{"compound": "Sc2IrO6", "space_group": "#136", "method": "r²SCAN", "maximum local moment m_max [μ_B]": 1.12, "net magnetization [T]": 0.00, "energy by which FM order is favored over the best competing order [meV per magnetic atom]": -65}
{"compound": "Co6Ge2Si", "space_group": "#38", "method": "r²SCAN", "remark": "the magnetic order is undecided", "maximum local moment m_max [μ_B]": 1.80, "net magnetization [T]": 0.00, "magnitude of the spin polarization at the Fermi level [%]": 0.00, "energy by which FM order is favored over the best competing order [meV per magnetic atom]": 0.0}
{"compound": "Mn(NO3)2", "space_group": "#205", "method": "r²SCAN+U", "maximum local moment m_max [μ_B]": 4.33, "net magnetization [T]": 0.00, "energy by which FM order is favored over the best competing order [meV per magnetic atom]": -1}
{"compound": "Sr3Co2O6", "space_group": "#15", "experiment": "Sr3Co2O6 (R-3c): saturation moment per atom 0.4091 μB (powder, in a saturating field, SQUID magnetometry)", "method": "r²SCAN+U", "maximum local moment m_max [μ_B]": 2.94, "net magnetization [T]": 0.00, "energy by which FM order is favored over the best competing order [meV per magnetic atom]": -1}
{"compound": "Ti6TaRe2", "space_group": "#139", "method": "r²SCAN", "maximum local moment m_max [μ_B]": 0.81, "net magnetization [T]": 0.00, "magnitude of the spin polarization at the Fermi level [%]": 0.00, "energy by which FM order is favored over the best competing order [meV per magnetic atom]": -19}
{"compound": "Ag4Ga3Ru(SO4)8", "space_group": "#12", "method": "r²SCANh", "remark": "the magnetic order is undecided", "maximum local moment m_max [μ_B]": 0.65, "net magnetization [T]": 0.02}
{"compound": "Y6CoBi2", "space_group": "#44", "method": "r²SCAN", "maximum local moment m_max [μ_B]": 1.51, "net magnetization [T]": 0.17, "magnitude of the spin polarization at the Fermi level [%]": 35, "energy by which FM order is favored over the best competing order [meV per magnetic atom]": -25}
{"compound": "PbRu3O8", "space_group": "#71", "method": "r²SCAN", "maximum local moment m_max [μ_B]": 1.01, "net magnetization [T]": 0.17}
{"compound": "BaV4O8", "space_group": "#12", "method": "HSE06", "remark": "the magnetic order is undecided", "maximum local moment m_max [μ_B]": 1.49, "net magnetization [T]": 0.37}
{"compound": "gamma-brass Fe2Zn11", "method": "r²SCAN", "maximum local moment m_max [μ_B]": 2.21, "net magnetization [T]": 0.24, "magnitude of the spin polarization at the Fermi level [%]": 73, "energy by which FM order is favored over the best competing order [meV per magnetic atom]": 4}
{"compound": "NiAs-type CoSb", "space_group": "#194", "method": "r²SCAN", "maximum local moment m_max [μ_B]": 0.72, "net magnetization [T]": 0.00, "magnitude of the spin polarization at the Fermi level [%]": 0.00, "energy by which FM order is favored over the best competing order [meV per magnetic atom]": -14}
{"compound": "ScIn8(AsF6)7F6", "space_group": "#148", "method": "r²SCAN", "maximum local moment m_max [μ_B]": 0.19, "net magnetization [T]": 0.00, "energy by which FM order is favored over the best competing order [meV per magnetic atom]": -2}
{"compound": "MnWN2", "space_group": "#57", "method": "r²SCAN", "maximum local moment m_max [μ_B]": 3.86, "net magnetization [T]": 0.00, "energy by which FM order is favored over the best competing order [meV per magnetic atom]": -294}
{"compound": "millerite (NiS)", "space_group": "#160", "experiment": "NiS (NiAs type, P63/mmc): ordered moment 1.7 μB (for Ni, low-temperature phase, approximate)", "method": "r²SCAN", "maximum local moment m_max [μ_B]": 0.57, "net magnetization [T]": 0.00, "magnitude of the spin polarization at the Fermi level [%]": 0.00, "energy by which FM order is favored over the best competing order [meV per magnetic atom]": -4.7}
{"compound": "CoAs2O6", "space_group": "#162", "experiment": "ordered moment 2.66 μB (for Co, low-temperature neutron powder diffraction)", "method": "r²SCAN", "maximum local moment m_max [μ_B]": 2.63, "net magnetization [T]": 0.00, "energy by which FM order is favored over the best competing order [meV per magnetic atom]": -12}
{"compound": "YCoB4", "space_group": "#55", "method": "r²SCAN", "maximum local moment m_max [μ_B]": 0.94, "net magnetization [T]": 0.00, "magnitude of the spin polarization at the Fermi level [%]": 0.00, "energy by which FM order is favored over the best competing order [meV per magnetic atom]": -24}
{"compound": "Ge2VO6", "space_group": "#136", "method": "r²SCAN+U", "maximum local moment m_max [μ_B]": 0.82, "net magnetization [T]": 0.00, "energy by which FM order is favored over the best competing order [meV per magnetic atom]": -7.5}
{"compound": "V5Si4", "space_group": "#62", "method": "r²SCAN", "remark": "the magnetic order is undecided", "maximum local moment m_max [μ_B]": 1.08, "net magnetization [T]": 0.14, "magnitude of the spin polarization at the Fermi level [%]": 26}
{"compound": "Rb16Fe15VF48", "space_group": "#69", "method": "r²SCAN+U", "maximum local moment m_max [μ_B]": 3.46, "net magnetization [T]": 0.07, "energy by which FM order is favored over the best competing order [meV per magnetic atom]": -29}
{"compound": "Na2Ni3O5", "space_group": "#2", "method": "r²SCAN+U", "maximum local moment m_max [μ_B]": 1.63, "net magnetization [T]": 0.00, "energy by which FM order is favored over the best competing order [meV per magnetic atom]": -20}
{"compound": "NbV3O8", "space_group": "#65", "method": "r²SCAN+U", "maximum local moment m_max [μ_B]": 1.43, "net magnetization [T]": 0.37, "energy by which FM order is favored over the best competing order [meV per magnetic atom]": 3}
{"compound": "SrPr7Nb8O32", "space_group": "#5", "method": "r²SCAN", "remark": "4f moments left out; the magnetic order is undecided", "maximum local moment m_max [μ_B]": 0.04, "net magnetization [T]": 0.01, "magnitude of the spin polarization at the Fermi level [%]": 48}
{"compound": "Bi24PdAs7S48", "space_group": "#1", "method": "r²SCAN+rVV10", "remark": "the magnetic order is undecided", "maximum local moment m_max [μ_B]": 0.35, "net magnetization [T]": 0.01, "energy by which FM order is favored over the best competing order [meV per magnetic atom]": -1}
{"compound": "Co16FeGe7O32", "space_group": "Cm", "method": "HSE06", "remark": "the magnetic order is undecided", "maximum local moment m_max [μ_B]": 3.75, "net magnetization [T]": 0.89, "energy by which FM order is favored over the best competing order [meV per magnetic atom]": -26}
{"compound": "In12V3ReO28", "space_group": "Imm2", "method": "r²SCAN", "maximum local moment m_max [μ_B]": 0.39, "net magnetization [T]": 0.00, "energy by which FM order is favored over the best competing order [meV per magnetic atom]": -4}
{"compound": "LuTi7V16O32", "space_group": "#121", "method": "r²SCAN+U", "remark": "the magnetic order is undecided", "maximum local moment m_max [μ_B]": 2.11, "net magnetization [T]": 0.00, "magnitude of the spin polarization at the Fermi level [%]": 0.00, "energy by which FM order is favored over the best competing order [meV per magnetic atom]": -185}
{"compound": "GdMn3V4O12", "space_group": "#204", "method": "r²SCAN", "remark": "the magnetic order is undecided", "maximum local moment m_max [μ_B]": 6.88, "net magnetization [T]": 0.74, "magnitude of the spin polarization at the Fermi level [%]": 100, "energy by which FM order is favored over the best competing order [meV per magnetic atom]": -1}
{"compound": "Ti2Ni3Rh3", "space_group": "#47", "method": "r²SCAN", "maximum local moment m_max [μ_B]": 0.58, "net magnetization [T]": 0.21, "magnitude of the spin polarization at the Fermi level [%]": 24, "energy by which FM order is favored over the best competing order [meV per magnetic atom]": 30}
{"compound": "Ca2Ni16Ga", "space_group": "#160", "method": "r²SCAN", "maximum local moment m_max [μ_B]": 0.65, "net magnetization [T]": 0.40, "magnitude of the spin polarization at the Fermi level [%]": 67, "energy by which FM order is favored over the best competing order [meV per magnetic atom]": 35}
{"compound": "UFeSi", "space_group": "#62", "method": "r²SCAN", "remark": "the magnetic order is undecided", "maximum local moment m_max [μ_B]": 2.05, "net magnetization [T]": 0.12, "magnitude of the spin polarization at the Fermi level [%]": 12}
{"compound": "Sc3CoGa3", "space_group": "C2/m", "method": "r²SCAN", "maximum local moment m_max [μ_B]": 1.24, "net magnetization [T]": 0.00, "magnitude of the spin polarization at the Fermi level [%]": 0.00, "energy by which FM order is favored over the best competing order [meV per magnetic atom]": -30}
{"compound": "Sr13Mn8O30", "space_group": "#2", "method": "r²SCAN+U", "maximum local moment m_max [μ_B]": 2.50, "net magnetization [T]": 0.00, "energy by which FM order is favored over the best competing order [meV per magnetic atom]": -8}